First-principles data

Calculations on TlTeS [P2₁/c, No. 14] with PET-OMAD-S (machine-learned potential) (remark: without LO-TO splitting) yield a highest-frequency Γ mode without LO–TO splitting of 255 cm^-1.

Calculations on D019 Ni₃Sn (+1% uniaxial strain along [11-20]) with PET-MAD-S 1.6 (machine-learned potential) yield a V/N of 12.6 Å^3/atom. Experimentally, unstrained Ni3Sn (P63/mmc) has a volume of 12.89 Å³/atom (diffraction).

Calculations on HfZrTaTe₆ [Cm, No. 8] with rVV10 yield a lowest ω_opt(Γ) (< 0 if imaginary) of 46.52 cm^-1.

With r²SCAN, we obtain for VNiCoGa [F-43m] a V/N of 12.0 Å^3/atom.

Calculations on MgGa₂SiAs₄ [Ama2, No. 40] with GGA-PBEsol yield a theoretical bandgap of 0.00 eV.

With r2SCAN+D3(BJ), we obtain for CH₃N₃O₂Se [P-1, No. 2] (at 6 GPa) a maximum first-shell N–neighbour separation r_max of 1.228 Å and a volumetric change of -17.97 %.

Calculations on ScMnPd6 [P4/mmm] with LDA yield an element-resolved orbital moment for the most magnetic element of 0.010 μ_B, a Voigt-Reuss-Hill Poisson ratio ν_VRH of 0.329, a polycrystalline longitudinal sound velocity of 5.241 km/s, a polycrystalline transverse sound velocity of 2.648 km/s and a θD from the mean sound velocity of 363.9 K.

With HISS, we obtain for CsRbCd2SbAs [P1] (remark: doubtful: it includes the strain energy of another functional's geometry) an energy relative to the ordered Imm2 structure of 0.557 meV/atom.